{"formula": "WReS₄", "sg": "#187", "xc": "r2SCAN+D3(BJ)", "DOS within ~0.2 eV of EF [states/eV per atom]": 0.580}
{"formula": "Sn2CGe", "sg": "R3m", "xc": "PET-MAD-S 1.6 (machine-learned potential)", "Hill shear modulus [GPa]": 36.03, "VRH-averaged elastic modulus E [GPa]": 92.41, "elastic constant C11 [GPa]": 115.2, "elastic constant C12 [GPa]": 40.51, "elastic constant C13 [GPa]": 42.97, "elastic constant C33 [GPa]": 161.7}
{"formula": "Ga₂PAs", "sg": "#115", "xc": "PBE", "V/N [Å^3/atom]": 23}
{"formula": "LiNa₂CuS₂", "sg": "#187", "xc": "PET-OMat-S (machine-learned potential)", "elastic constant C44 [GPa]": 17.10}
{"formula": "Mo₃Al", "sg": "#71", "xc": "LDA", "V/N [Å^3/atom]": 15}
{"formula": "Pd₃Cd₃Al₂", "sg": "#25", "xc": "PET-OMat-S (machine-learned potential)", "V/N [Å^3/atom]": 17}
{"formula": "Cu₆STe₅", "sg": "#25", "case": "+1.5% biaxial strain in the (001) plane, other dimensions held", "xc": "PBE+D3(BJ)", "DOS within ~0.4 eV of EF [states/eV per atom]": 0.511, "strain energy per atom [meV atom⁻¹]": 3.186, "average in-plane stress (tensile positive) [GPa]": 1.585}
{"formula": "Cu₃TaAs₂I₂", "sg": "#35", "case": "+1.5% biaxial strain in the (010) plane, other dimensions held", "xc": "HSE06", "computed band-gap energy [eV]": 1.1}
{"formula": "GdTaP₂Cl₂", "sg": "#166", "xc": "HSEsol", "largest atomic spin magnetic moment [Bohr magnetons]": 7.017}
{"formula": "Si₄GeSn₃", "sg": "#160", "case": "-1.6% biaxial strain in the (0001) plane", "xc": "PBEsol", "a-axis length [Å]": 4.057, "c lattice constant [Å]": 41.58, "crystal density [g/cm3]": 4.549, "⟨dNN⟩ [Å]": 2.475, "shortest Si nearest-neighbour distance [Å]": 2.352, "maximum first-shell Si–neighbour separation r_max [Å]": 2.585}
{"formula": "Ta₂NbSi₆", "sg": "#21", "case": "at 5 GPa", "xc": "SevenNet-l3i5 (machine-learned potential)", "V/N [Å^3/atom]": 14}
{"formula": "Mg₃Be₃Zn₂S₈", "sg": "#12", "case": "at 2 GPa", "xc": "PBE", "conduction-band effective mass [m_e]": 0.58}
{"formula": "GdRuSn", "sg": "#62", "xc": "PBE+U", "E_f [eV per atom]": -0.5}
{"formula": "Cs₂Ge₂Cl₃Br₃", "sg": "#8", "xc": "GW (G0W0 from PBE)", "computed band-gap energy [eV]": 1.5}
{"formula": "GaP", "sg": "P63/mmc", "lab value": "GaP (zincblende, F-43m): smallest direct gap 2.78 eV (300 K, at zone centre)", "xc": "HSE06@PBE", "computed Eg (direct) [eV]": 1.513}
{"formula": "4H-SiC", "sg": "P63mc", "case": "started as P63mc", "lab value": "band gap 3.23 eV (4H, indirect)", "xc": "GW (G0W0 from PBE)", "computed band-gap energy [eV]": 3.1}
{"formula": "barium disulfide", "sg": "#15", "xc": "AM05", "wavenumber of the lowest-lying optical phonon at the Brillouin zone centre (negative if imaginary) [cm⁻¹]": 66.58}
{"formula": "Pb2ZrSnO6", "sg": "Pmm2", "case": "on the lattice of Pb2TiSnO6", "xc": "PBEsol", "hole effective mass (harmonic mean over directions) [m_e]": 0.537}
{"formula": "SrNi2B2O7", "sg": "C2", "xc": "PBE+U", "V/N [Å^3/atom]": 15}
{"formula": "PI3", "sg": "P63", "lab value": "formation enthalpy -46 kJ/mol (hexagonal, 298 K)", "xc": "LDA", "remark": "doubtful: it includes the strain energy of another functional's geometry", "E_f [eV per atom]": -0.4}
{"formula": "PbSi₃CGe₃", "sg": "#25", "case": "+2% biaxial strain in the (100) plane, other dimensions held", "xc": "PBE", "computed band-gap energy [eV]": 0.0}
{"formula": "TaWN₂", "sg": "#156", "case": "-1.6% biaxial strain in the (0001) plane", "xc": "PBE", "a-axis length [Å]": 3.003, "c lattice constant [Å]": 12.64, "crystal density [g/cm3]": 13.21, "⟨dNN⟩ [Å]": 1.984, "shortest W nearest-neighbour distance [Å]": 1.964, "maximum first-shell W–neighbour separation r_max [Å]": 2.101}
{"formula": "Cs₂ZnF₄", "sg": "#139", "case": "at 2 GPa", "xc": "PBEsol", "a-axis length [Å]": 4.196, "c lattice constant [Å]": 14.10, "crystal density [g/cm3]": 5.446, "⟨dNN⟩ [Å]": 2.297, "mean bond length between the Zn site and its 6 nearest neighbours [Å]": 2.061}
{"formula": "wurtzite zinc selenide", "case": "+2% biaxial strain in the (0001) plane", "lab value": "unstrained ZnSe (zincblende, F-43m): highest zone-centre phonon 207 cm⁻¹ (Raman scattering)", "xc": "PBEsol", "remark": "without LO-TO splitting", "highest Γ-point phonon frequency [cm⁻¹]": 211}
{"formula": "Ge2BiSbSe5", "sg": "Cm", "xc": "PET-OMat-S (machine-learned potential)", "remark": "without LO-TO splitting", "highest Γ-point phonon frequency [cm⁻¹]": 199}
{"formula": "HCdSCl", "sg": "#186", "xc": "HSE06@PBE", "computed Eg (direct) [eV]": 3.533}
{"formula": "BiAlO₃", "sg": "#160", "case": "+1.2% biaxial strain in the (0001) plane", "xc": "PBEsol", "V/N [Å^3/atom]": 11}
{"formula": "Sc₂GeSiO₇", "sg": "#8", "case": "+3% biaxial strain in the (001) plane, other dimensions held", "xc": "PBEsol", "strain energy per atom [meV atom⁻¹]": 19.93, "average in-plane stress (tensile positive) [GPa]": 8.911}
{"formula": "lithium bismuthide", "sg": "#225", "case": "at 2 GPa", "xc": "PET-OMat-S (machine-learned potential)", "V/N [Å^3/atom]": 18}
{"formula": "TiTaAl4", "sg": "Amm2", "case": "-3% uniaxial strain along [010]", "xc": "PBEsol", "maximum first-shell Ta–neighbour separation r_max [Å]": 2.970, "average transverse strain [%]": 0.887}
{"formula": "MnMoGe2", "sg": "P21", "xc": "PBE", "DOS within ~0.2 eV of EF [states/eV per atom]": 0.590, "spin polarization near the Fermi level [%]": 1.20, "largest atomic spin magnetic moment [Bohr magnetons]": 2.511}
{"formula": "Pb₂TiSnO₆", "sg": "#225", "xc": "revPBE", "computed Eg (direct) [eV]": 2.563}